DFT results

crystal & symmetry & theory & volume [Å³ per atom] & experiment \\
\hline
Ta4CoN2 & Cmcm & r²SCAN & 12.8 & - \\
HfW$_{2}$O$_{6}$ & #60 & r²SCAN & 11.5 & - \\
Rb$_{5}$S$_{4}$F & #140 & r²SCAN+rVV10 & 30.9 & - \\
FeSeCl$_{7}$ & #1 & r²SCAN+U+rVV10 & 26.6 & volume 27.82 Å³/atom (diffraction) \\
In3Ge2 & P2/m & r²SCAN & 25.9 & - \\
ZrFeCo4Al2 & I41/amd & r²SCAN & 12.6 & - \\
Mn$_{20}$Al$_{3}$C$_{6}$ & #225 & r²SCAN & 10.7 & - \\
V$_{7}$CrGa$_{4}$N$_{4}$ & #186 & PBEsol & 11.3 & - \\
LaVP$_{2}$ & #35 & r²SCAN+rVV10 & 20.7 & - \\
Cu$_{3}$Zn$_{2}$O$_{5}$ & #1 & r²SCAN & 10.9 & - \\
Ru2WO6 & P21/c & r²SCAN+U & 11.0 & - \\
Cu3TaO4 & I-42m & r²SCAN & 12.4 & - \\
K3Mn5Al2TiO16 & P1 & r²SCAN+rVV10 & 13.3 & - \\
BaTiP$_{2}$ & #62 & r²SCAN & 24.1 & - \\
MgMnN$_{2}$ & #122 & r²SCAN & 11.5 & - \\
CoNi$_{3}$B$_{2}$ & #42 & r²SCAN & 8.6 & - \\